Calculated properties

cadmium zinc telluride (Cd4Zn3Te7) in Imm2
functional: GGA-PBE
lattice parameter a: 4.543 Å
cell parameter along the b axis: 32.01 Å
c lattice constant: 6.400 Å
calculated density: 5.492 g/cc
average nearest-neighbour interatomic distance: 2.750 Å

Hg2SeTe in R3m
functional: AM05
volume per atom: 33.0 A^3/atom

D03 GaMn3, under uniaxial strain of +1.5% in the [110] direction
functional: GGA-PBEsol
near-Fermi-level density of states (DOS, window half-width ≈ 0.2 eV): 0.969 states/eV per atom
mean magnitude of the group velocity on the Fermi surface: 1.596 10⁵ m/s
largest atomic spin magnetic moment: 2.508 μ_B
strain energy Es: -0.817 meV/atom
σ (uniaxial, tension positive): 0.738 GPa
experiment: unstrained GaMn3 (D0_22, I4/mmm): ordered moment 3.29 μB (for Mn, 2b site, total magnitude, tilted 21 deg from c-axis, neutron diffraction)

strontium indium tantalum nitride (Sr2InTaN4) in C2/m
functional: PET-MAD-S 1.6+D3(BJ) (machine-learned potential)
GH: 97.90 GPa
E_VRH: 244.3 GPa

C4GeSi5 in Cm, under uniaxial strain of +1% in the [100] direction
functional: PET-OMAD-S (machine-learned potential)
strain energy Es: 1.380 meV/atom
σ (uniaxial, tension positive): 3.604 GPa

lead titanium niobium oxide (Pb2TiNbO6) in P4/mmm, at 15 gigapascals
functional: GGA-PBE
volume per atom: 12.2 A^3/atom

AlB2-type chromium diboride
functional: r²SCAN
remark: doubtful
volume per atom: 7.9 A^3/atom
experiment: volume 7.82 Å³/atom (diffraction)

hafnium zirconium oxide (HfZr3O8) in P1, under uniaxial strain of -1.5% in the [001] direction
functional: MACE-MPA-0+D3(BJ) (machine-learned potential)
volume per atom: 11.8 A^3/atom

rubidium strontium lead bromide (Rb2SrPbBr6) in P21/c, under uniaxial strain of -3.6% in the [100] direction
functional: PET-OMat-S (machine-learned potential)
strain energy Es: 3.786 meV/atom
σ (uniaxial, tension positive): -0.833 GPa

B2NP in R3m
functional: GGA-PBE
calculated density: 3.118 g/cc
average nearest-neighbour interatomic distance: 1.694 Å
lattice parameter a: 2.914 Å
c lattice constant: 14.47 Å

R8 silicon, under uniaxial strain of +1% in the [0001] direction
functional: SCC-DFTB (tight binding)
strain energy Es: 0.694 meV/atom
σ (uniaxial, tension positive): 1.193 GPa

Li2SrSiO4 in P3121, +1.12% shear strain between [11-20] and [1-100]
functional: GGA-PBEsol
remark: doubtful
harmonic mean of the directional hole effective masses: 3.230 m0